Simulation summary

We ran r²SCAN on Nb3W [Pm-3n] (+3.38% shear strain between [001] and [110]) (remark: without LO-TO splitting) and found that its highest optical phonon frequency at Γ is 255 1/cm.
We ran GGA-PBEsol on InAl3P4 [P3m1] (remark: without LO-TO splitting) and found that its highest optical phonon frequency at Γ is 451 1/cm.
We ran GGA-PBEsol on ordered Mg0.25Zn0.75Te [P-43m, #215] (+3% equibiaxial strain in (110)) (remark: without LO-TO splitting) and found that its highest optical phonon frequency at Γ is 253 1/cm.
When Zn6STe5 [C222, #21] is calculated with r²SCAN (remark: without LO-TO splitting), the highest optical phonon frequency at Γ is 272 1/cm.
When CSi9 [R3m, #160] is calculated with PET-MAD-S 1.6 (machine-learned potential) (remark: without LO-TO splitting), the highest optical phonon frequency at Γ is 757 1/cm.
When SnAg2MgS4 [P-42m, #111] (biaxially strained by -3% in the (001) plane, cell otherwise fixed) is calculated with PET-OMat-S (machine-learned potential) (remark: without LO-TO splitting), the highest optical phonon frequency at Γ is 367 1/cm.
We ran GGA-PBEsol on NbTa5 [P4/mmm, #123] (remark: without LO-TO splitting) and found that its highest optical phonon frequency at Γ is 193 1/cm.
We ran GGA-PBEsol on BaCaPdGa [R3m] (remark: without LO-TO splitting) and found that its highest optical phonon frequency at Γ is 191 1/cm.
When ordered Zr0.5Ti0.5PtCuIn [P-4m2, #115] is calculated with HSE (remark: without LO-TO splitting), the highest optical phonon frequency at Γ is 230 1/cm.
When K2Fr2OBr2 [I4/mmm, #139] is calculated with r²SCAN+D3(BJ)-ATM (remark: without LO-TO splitting), the highest optical phonon frequency at Γ is 245 1/cm.
We ran r²SCAN on RaSrBr4 [R-3m] (+1% biaxial strain in the (0001) plane) (remark: without LO-TO splitting) and found that its highest optical phonon frequency at Γ is 119 1/cm.
When ZnY2ScN [P4/mmm] is calculated with GGA-PBEsol (remark: without LO-TO splitting), the highest optical phonon frequency at Γ is 472 1/cm.
We ran SevenNet-0 (machine-learned potential) on Ba3P2Se8 [R-3m, #166] (remark: without LO-TO splitting) and found that its highest optical phonon frequency at Γ is 333 1/cm.
When Mg2Cd4TeSSe4 [C2/m] (-0.75% biaxial strain in the (001) plane) is calculated with N12 (remark: without LO-TO splitting), the highest optical phonon frequency at Γ is 234 1/cm.
We ran SevenNet-0 (machine-learned potential) on Nb2TiC2 [Immm, #71] (remark: without LO-TO splitting) and found that its highest optical phonon frequency at Γ is 615 1/cm.
We ran GGA-PBEsol on AgSr2O2I [R-3m, #166] (lattice fixed to that of Sr2AgO2Br) (remark: without LO-TO splitting) and found that its highest optical phonon frequency at Γ is 572 1/cm.
We ran r²SCAN on ordered Si0.5Ge0.5 [P-3m1, #164] (remark: without LO-TO splitting) and found that its highest optical phonon frequency at Γ is 490 1/cm. In the lab, Si0.5Ge0.5 (diamond-type random alloy, Fd-3m) shows a highest zone-centre phonon of 490 cm⁻¹ (film, 300 K, Raman scattering).
When ordered Sn0.5Si0.125Ge0.375 [R3m, #160] is calculated with r²SCAN (remark: without LO-TO splitting), the highest optical phonon frequency at Γ is 327 1/cm.
We ran r²SCAN on InRuBa2O6 [Fm-3m, #225] (remark: not the ground state; without LO-TO splitting) and found that its highest optical phonon frequency at Γ is 762 1/cm.
When AlAg4 [Cmmm, #65] is calculated with HSE (remark: without LO-TO splitting), the highest optical phonon frequency at Γ is 265 1/cm.
When cubic mercury telluride [F-43m, #216] (-1% [111] uniaxial strain) is calculated with rev-vdW-DF2 (remark: without LO-TO splitting), the highest optical phonon frequency at Γ is 105 1/cm. When HgTe (zinc blende, F-43m) is measured, the highest zone-centre phonon is 116 cm⁻¹ (film, 1.5 K, resonant Raman scattering).
When Cu2LaMgP2 [P-3m1, #164] is calculated with HSE (remark: without LO-TO splitting), the highest optical phonon frequency at Γ is 302 1/cm.
When TlTeH [P-1, #2] (-0.8% equibiaxial strain in (100)) is calculated with rVV10 (remark: without LO-TO splitting), the highest optical phonon frequency at Γ is 4187 1/cm.
When GaPSSe3 [P1, #1] (lattice fixed to that of GaAsSSe3) is calculated with GGA-PBEsol (remark: without LO-TO splitting), the highest optical phonon frequency at Γ is 492 1/cm.